- Nb₂TaC₃ (space group No. 10): r²SCAN theoretical density 9.949 g/cm^3, mean nearest-neighbour distance 2.230 Å, unit cell dimension a 5.487 Å, b-axis lattice constant 3.162 Å, c-axis length 7.749 Å, lattice parameter β (conventional cell) 90.00 degrees
- tantalum diselenide, 2D slab, +1.5% uniaxial strain along a shortest lattice vector: GGA-PBE lowest zone-center optical phonon frequency (negative if imaginary) 129.2 1/cm
- AlGaInP₃ (space group No. 44), +1% biaxial strain in the (001) plane: GGA-PBE reciprocal of the direction-averaged inverse hole effective mass 0.217 m_0, strain-induced change in total energy 1.556 meV per atom, mean biaxial stress (tension positive) 1.094 GPa
- monoclinic silver carbonate, -1.6% uniaxial strain along [010]: r²SCAN (remark: doubtful) reciprocal of the direction-averaged inverse hole effective mass 1.155 m_0
- ZnGa6SiN8 (space group P-42m), +3.6% shear strain between [110] and [001]: GLLB-SC reciprocal of the direction-averaged inverse hole effective mass 0.567 m_0
- YIn2GaO6 (space group R3): GGA-PBEsol electron effective mass 0.25 m_0
- Sn₄Si₃C (space group No. 156): GFN1-xTB (tight binding) average volume per atom 23.4 Å³ per atom
- Al5Ga3N8 (space group P-4), -3.6% biaxial strain in the (100) plane: PBE+D4 strain-induced change in total energy 26.06 meV per atom, mean biaxial stress (tension positive) -11.31 GPa
- CrAgRb₂F₆ (space group No. 225), -1% uniaxial strain along [110]: GGA-PBE average volume per atom 16.8 Å³ per atom
- gold (space group No. 139): GGA-PBEsol mean density of states in a window of roughly ±0.2 eV centred on EF 0.288 states/eV per atom, average Fermi velocity 13.71 10⁵ m/s
- Y3GaP4 (space group Pm-3m): PET-MAD-S 1.6 (machine-learned potential) vL (polycrystal) 5.735 km s⁻¹, speed of sound (shear waves, polycrystal) 3.232 km s⁻¹, elastic Debye temperature θD 381.1 K
- Sn₃PbO₄, 2D slab, +2.4% uniaxial strain along a shortest lattice vector, other dimensions held: HSE06@PBE (remark: doubtful) valence band maximum below the vacuum level 5.27 eV
- InZn₃ (space group No. 139): r²SCAN theoretical density 7.508 g/cm^3, mean nearest-neighbour distance 2.892 Å, unit cell dimension a 4.111 Å, c-axis length 8.139 Å, ⟨dNN⟩ (In site, 12-fold coordination) 2.897 Å
- BaFCl (space group No. 129), +2.25% biaxial strain in the (001) plane: HSE06@PBE calculated smallest direct gap 6.925 eV
- VScGe₄ (space group No. 22): GGA-PBE longest V–X distance (X = first-shell neighbor) 2.936 Å
- MoZrN₂ (space group No. 166): PET-OMAD-S (machine-learned potential) elastic modulus C44 201.5 GPa
- Ba2TiSnO6 (space group P4/mmm): SCAN electron effective mass 0.39 m_0
- La4Co3O10 (space group I4/mmm): SevenNet-l3i5 (machine-learned potential) average volume per atom 12.4 Å³ per atom
- BiSbTe3, sheet: DFT-LDA (remark: doubtful) electron affinity (EA) 3.97 eV
- beta-MnO2 (space group P42/mnm), -1.5% biaxial strain in the (001) plane, other dimensions held: HSE maximum site-projected spin moment 2.485 μ_B; vs measured: unstrained MnO2 (P42/mnm): ordered moment = 2.34 μB (for Mn)
- AlTi₂C MAX phase (space group No. 194): GGA-PBE mean density of states in a window of roughly ±0.2 eV centred on EF 0.346 states/eV per atom
- ZnCdTe₂ (space group No. 156), +1.5% uniaxial strain along [11-20]: PBE0@PBE calculated smallest direct gap 2.220 eV
- Pt₂SSe (space group No. 187): GGA-PBEsol average volume per atom 17.3 Å³ per atom
- KCr3O8 (space group C2/m): GGA-PBE maximum site-projected spin moment 2.662 μ_B
- Sc2InAlN4 (space group P3m1): WC reciprocal of the direction-averaged inverse hole effective mass 0.598 m_0
- NaZnHCl2 (space group Pmmm), at 5 GPa: HSE06@PBE calculated smallest direct gap 4.799 eV
- bismuth oxyselenide (space group No. 139), -0.8% biaxial strain in the (001) plane: MACE-MPA-0 (machine-learned potential) average volume per atom 18.9 Å³ per atom; vs measured: unstrained Bi2O2Se (I4/mmm): volume = 18.49 Å³/atom (diffraction)
- Al₃NO₃ (space group No. 166), +1% uniaxial strain along [0001]: GGA-PBEsol calculated smallest direct gap 4.085 eV
- Cd₃Mg₅S₈ (space group No. 16), +0.5% uniaxial strain along [100]: PET-OMAD-S (machine-learned potential) average volume per atom 23.3 Å³ per atom
- AlGaLu₂O₆ (space group No. 8): HSE06@PBE calculated smallest direct gap 5.209 eV
- HfBaSb₂ (space group No. 139): GGA-PBE E_f -0.62 eV atom⁻¹
- Ga₃ScMg₂O₈ (space group No. 8), -1.5% biaxial strain in the (001) plane: GGA-PBE electron effective mass 0.30 m_0